Simulation summary

DFT-r2SCAN run on PdGa(210) (P213) finished: γ_surf = 1.3 J/m2
G0W0@r2SCAN run on Sc3S4 (Cmmm), start: r²SCAN finished: excited-electron lifetime at 2 eV from one-shot GW = 2.3 fs, inelastic mean free path (IMFP) of 2 eV electrons from G₀W₀ = 0.5 nm, G0W0 hole lifetime at 2 eV = 32.5 fs, hole IMFP at 2 eV (G0W0) = 8.4 nm, inelastic mean free path (IMFP) of 5 eV electrons from G₀W₀ = 0.6 nm
G0W0@r2SCAN, with spin-orbit coupling where it matters, at 300 K run on PtS2 (Fd-3m) finished: conduction-band density of states mass from G₀W₀ = 2.35 m_0
BSE on r2SCAN run on SbNOF6 (R3) finished: oxygen K-edge XANES linear dichroic signal = 15.80 Mb, energy of the first O K-edge peak below the conduction band minimum (BSE) = 8.8 eV
r2SCAN+rVV10 run on CsGaSnTe4 (P4/nbm) finished: calculated VBM–CBM gap = 1.0 eV
DFT-HSE06 run on Ba2AuAs (Fm-3m) finished: calculated VBM–CBM gap = 0.9 eV
DFT-HSE06 run on CdHfF6 (Fm-3m) finished: smallest vertical energy difference, up to 5 eV, between the electron band and the next band near the conduction band edge in HSE06 = 1.78 eV
DFT-r2SCAN run on monoclinic WO3 (P21/c) finished: ΔH_f = -2.3 eV/atom; vs observed: formation enthalpy -842.91 kJ/mol (single crystal, 298.15 K, bomb calorimetry)
DFT-HSE06 run on KH (P63/mmc) finished: calculated VBM–CBM gap = 4.2 eV
DFT-PBEsol run on TiGe2 (P6222) finished: compression modulus = 128 GPa
DFT-r2SCAN run on Fe2CoNi (P2/m), (100) surface finished: γ_surf = 2.4 J/m2
DFT-PBEsol run on Cu5Te4 (Pmm2) finished: volume = 20 Å³ per atom
r2SCAN+rVV10 run on KFeAlH6 (C2/m) finished: volume = 12 Å³ per atom
DFT-r2SCAN run on Sr3CaCo4N4 (Pmmm) finished: magnetic moment = 0.0 μ_B/atom
DFT-r2SCAN run on AgCd3(10-10) (P63/mmc) finished: vacuum work function = 4.0 eV
DFT-HSE06 run on monoclinic LaS2 finished: calculated direct gap E_g^dir = 1.78 eV, calculated electronic band gap E_g with SOC included = 1.26 eV
DFT-r2SCAN run on HfTaNi (P4/mbm), (201) surface, no spin finished: γ_surf = 2.4 J/m2
AMSET without the carriers' screening of phonons (r2SCAN's bands fitted to HSE06's, with spin-orbit coupling) run on Sr3SnI2 (C2/m), temperature: 900, bands: hse06, carriers: electrons, doping: 19 finished: n-type carrier mobility at 900 K computed with AMSET = 15 cm²/Vs, μ_e (AMSET, 900 K, second-best axis) = 14 cm²/Vs, POP share of the total electron scattering rate at 900 K (pure crystal) = 95 %, electron POP scattering rate at 900 K (undoped crystal) = 264.4 per ps, μ_e (n = 10¹⁹ cm⁻³, 900 K, AMSET) = 14 cm²/Vs, electrical conductivity at an electron concentration of 10¹⁹ cm⁻³ and 900 K (AMSET) = 24 S/cm
r2SCAN+U run on AlWO4 (Cmmm), temperature: 300 finished: phonon thermal conductivity κ_ph in the direction where it is highest, from the Boltzmann equation with r2SCAN+U at 300 K = 31.90 W/m-K, average lattice thermal conductivity of the isotopically pure crystal at 300 K (BTE, r2SCAN+U) = 24.65 W/m-K, r2SCAN+U BTE 4ph share of heat-carrying phonon scattering at T = 300 K = 4.0 %, phonon mean free path at 50% cumulative lattice thermal conductivity at 300 K (BTE, r2SCAN+U) = 59.2 nm, κ_ph,a (300 K, r2SCAN+U BTE) = 27.95 W/m-K, b-axis κ_L at 300 K from the phonon BTE with r2SCAN+U = 13.53 W/m-K
ensemble Monte Carlo (on r2SCAN's valleys corrected by HSE06, with an input set by hand) run on MgIn2S4 (Imma), bands: hse06, direction: fastest, kelvin: 300, field: 100, length: 50, mass: 0.22, screening: 0.124 (remark: with an input chosen by hand) finished: peak electron drift velocity = 1.63 10⁷ cm/s, field required for 90% of maximum electron velocity = 130 kV/cm, electric field at peak electron drift velocity = 180 kV/cm, (v_peak − v_d(2E_peak))/v_peak for electrons = 23 %, electron drift velocity at 100 kV/cm = 1.21 10⁷ cm/s, ensemble-averaged electron energy at a field strength of 100 kV/cm = 0.084 eV
DFT-r2SCAN run on TaSiAs (P4/nmm) finished: volume = 16 Å³ per atom; vs observed: volume 16.03 Å³/atom (diffraction)
Slack's formula on r2SCAN's elastic constants run on Lu2CrTh3O12 (Cmmm) finished: Slack-model lattice thermal conductivity κ_L at 300 K = 1.5 W/m-K
isotropic Eliashberg theory in r2SCAN run on Pd3S (Cmcm) finished: superconducting critical temperature T_c from the isotropic Eliashberg equations = 0.0 K
DFT-HSE06 run on TiSi39C40 (Cm) finished: theoretical density = 3.26 g/cm^3, signed distance to the hull of all other phases (positive above) = 30 meV per atom